PET-OMat-S (machine-learned potential) predicts that Nb2MoAl12 in Cm has a cell volume per atom of 16.8 Å3/atom.
OFR2 predicts that tetragonal VO in P4/nmm, no. 129 has a cell volume per atom of 8.7 Å3/atom. When VO (Fm-3m) is measured, the volume is 8.57 Å³/atom (diffraction).